Computed values

With PBE+U, we obtain for Bi2Co4O9 (space group Pbam) a formation energy from the elements of -1.40 eV atom⁻¹.
Calculations on Sr2OCl2 (space group Cmmm) (on the lattice of Ba2OCl2) with DFT-LDA yield a calculated Eg of 3.10 eV.
Calculations on L12 FePd₃ (+2.4% biaxial strain in the (110) plane, other dimensions held) with GGA-PBEsol yield an average nearest-neighbor distance of 2.705 angstrom, a distance from iron to the closest atom in its first coordination shell of 2.705 angstrom and a maximum distance from Fe to its first-shell neighbors of 2.770 angstrom.
With GGA-PBEsol, we obtain for Pt₃Fe₃Co₂ (space group P-4m2) (on the lattice of Mn3Fe3Co2) an average nearest-neighbor distance of 2.396 angstrom and an average of the 8 shortest interatomic distances from the Pt site of 2.443 angstrom.
With GGA-PBEsol, we obtain for ScYAl₂O₆ (space group P-3m1) a formation energy from the elements of -3.35 eV atom⁻¹.
With MACE-MPA-0 (machine-learned potential), we obtain for NaLiTa2O6 (space group R32) a stiffness matrix element C44 of 80.19 GPa, a Poisson's ratio (Voigt–Reuss–Hill average) of 0.246, an aggregate compressional wave velocity VP of 6.049 km/s, a transverse sound velocity vt of the polycrystalline aggregate of 3.510 km/s and a Debye temperature from elastic constants of 511.8 K.
Calculations on MnNiTe2 (space group R3m) with rev-vdW-DF2 yield a lattice parameter a of 3.933 angstrom, a lattice constant c of 20.71 angstrom, a density ρ of 6.625 g/cm³ and an average nearest-neighbor distance of 2.559 angstrom.
Calculations on a sheet of GeSc2Te4 (+2.4% uniaxial strain along a shortest lattice vector) with SCAN yield an E_vac − E_VBM of 5.54 eV.
Calculations on IrCuAl₂ (space group Cmme) with GGA-PBEsol yield a lattice parameter a of 5.066 angstrom, a b-axis lattice constant of 8.049 angstrom, a lattice constant c of 5.201 angstrom, a density ρ of 9.700 g/cm³, an average nearest-neighbor distance of 2.540 angstrom and a distance from iridium to the closest atom in its first coordination shell of 2.553 angstrom. When it is measured, a = 5.065 Å (X-ray powder diffraction, on the paper's own axes).
With PBE+D3(BJ), we obtain for Bi2Sb2Se3Te3 (space group Pm) a distance from tellurium to the closest atom in its first coordination shell of 2.977 angstrom and a maximum distance from Te to its first-shell neighbors of 3.208 angstrom.
With r2SCAN meta-GGA, we obtain for WGeSiO₆ (space group P2) a calculated smallest valence-to-conduction band gap at the same k-point of 1.454 eV.
With GGA-PBE, we obtain for Ni₅Hg₄Ga (space group P4/m) a density of electronic states g(E) within roughly 0.2 eV on either side of the Fermi level of 0.605 states/eV per atom.